DFT results

| Crystal | Symmetry | Case | observed | Method | Result |
|---|---|---|---|---|---|
| moissanite-6H (SiC) | - | P63mc (form 1) before relaxation | volume = 10.36 Å³/atom (6-layer polytype, diffraction) | PET-OMAD-S (machine-learned potential) | volume per atom 10.3 Å3/atom |
| NiCuZr4 | I422 | - | - | HSE06 hybrid DFT | volume per atom 18.7 Å3/atom |
| BiTeF | P6_3mc | - | - | rev-vdW-DF2 | hole eff. mass (directional harmonic avg.) 0.427 mₑ |
| ZnAg4Sr | P-6m2 | - | - | HISS | calculated bandgap energy 0.00 eV |